| Compound | Symmetry | Case | Theory | Remark | Result | measured |
|---|---|---|---|---|---|---|
| GaAl3PAs3 | Pm | neutral Al-on-P antisite, 32-atom cell | DFT-PBEsol | - | mean outward shift of the defect site's first shell of neighbours 0.155 Å; largest shift of a host atom 0.204 Å | - |
| intermetallic MnFe₅ | #164 | - | DFT-PBEsol | - | density of states within about 0.4 eV of the Fermi level 1.112 states/eV per atom; spin polarisation near the Fermi level 44.81 %; largest spin moment on one atom 2.136 μB | - |
| Cu₄SnP₁₀ (copper tin phosphide) | #160 | Se_P defect (site 1 of 4), 1/20 substitution | MACE-MPA-0 (machine-learned potential) | - | substitution energy 0.44 eV | - |
| VNbO₄ (vanadium niobium oxide) | #113 | (100) face, slab thickness = 7.1 Å | DFT-PBE | - | magnetic moment 0.33 μB/atom | - |
| InGa₂Sb₃ (indium gallium antimonide) | #119 | (100) face, slab thickness = 8.8 Å | PBEsol+D3(BJ) | - | ionization potential 4.53 eV | - |
| ilmenite O₃SnZn | - | - | PBE0@PBE | - | computed band gap 3.80 eV | band gap = 3.7 eV (powder, optical absorption) |
| GeSi₂Sn | #156 | Sb_Sn defect (site 2 of 2), 1/8 substitution | DFT-PBE | - | substitution energy 0.46 eV | - |
| TiSe | - | (100) film, about 10 Å thick, with B for the outermost Se | vdW-DF2 | - | work function 4.98 eV | - |
| TaSe₄ (tantalum selenide) | #124 | - | DFT-PBEsol | doubtful: it includes the strain energy of another functional's geometry | formation energy -0.53 eV/atom | - |
| Hf2ZrSi3N8 | P1 | neutral N vacancy (site 1 of 8), 28-atom cell | DFT-PBEsol | - | largest shift of a host atom 0.305 Å | - |
| Sn3Si | P-4m2 | - | DFT-PBEsol | - | highest zone-centre vibration of the computed cell 307.2 cm⁻¹; energy of mixing from Si and Sn in the Fd-3m structure 124.3 meV/atom | - |
| ClI₂K₃ | #164 | - | DFT-HSE06 | - | computed widest gap near the Fermi level 4.884 eV; computed gap between filled and empty levels 4.884 eV | - |
| MnNiAlSi | F-43m | (110) surface, 4.0 Å film | DFT (LDA) | doubtful: it includes the strain energy of another functional's geometry | surface energy 1.76 J/m2 | - |
| CN₂Ta₃ | #155 | - | DFT (LDA) | - | density of states within about 0.4 eV of the Fermi level 0.398 states/eV per atom; highest zone-centre vibration of the computed cell 672.3 cm⁻¹; energy of mixing from TaN and TaC in the P-6m2 structure -35.07 meV/atom | - |
| intermetallic CoCuSn₂ | #164 | (101̄0) face, slab thickness = 6.9 Å | DFT-PBEsol | - | work function 4.27 eV | - |
| Mo₂SSe₂Te | #11 | two-dimensional (2D) nanosheet, layer count 1 | PET-MAD-S 1.6+D3(BJ) (machine-learned potential) | - | cleavage energy 0.40 J/m2 | - |
| wurtz-stannite Cu₂MgSe₄Si | - | - | DFT-PBE | - | volume 22.9 Å³/atom | volume = 21.98 Å³/atom (293 K, diffraction) |
| intermetallic HfTi₂Ni₃Sn₃ | #44 | - | DFT-PBE | - | volume 18.1 Å³/atom | - |
| S₃Sb₄Te₃ | #12 | (010) face, slab thickness = 8.1 Å | DFT-r2SCAN | - | electron affinity 4.01 eV | - |
| HfTiN (hafnium titanium nitride) | #65 | (100) face, slab thickness = 10.4 Å | DFT-PBEsol | - | density of states within about 0.2 eV of the Fermi level 0.667 states/eV per atom | - |
| SiC | R3m | (11-20) surface, 7.7 Å film | DFT-r2SCAN | - | work function 4.95 eV | SiC (4H, P63mc): work function = 4.5 eV |
| SnGe9 | Cm | neutral Ge vacancy (site 8 of 9), 30-atom cell, Sn-rich | DFT-r2SCAN | - | formation energy 2.80 eV | - |
| TaN | P-62m | (10-10) surface, 7.5 Å film | AM05 | - | work function 3.85 eV | TaN (phase not stated): work function = 4.3 eV (film, approximate, gate metal) |
| Na₃Li₅Se₄ (sodium lithium selenide) | #215 | - | r2SCAN+D3(BJ) | - | bulk modulus 33 GPa | - |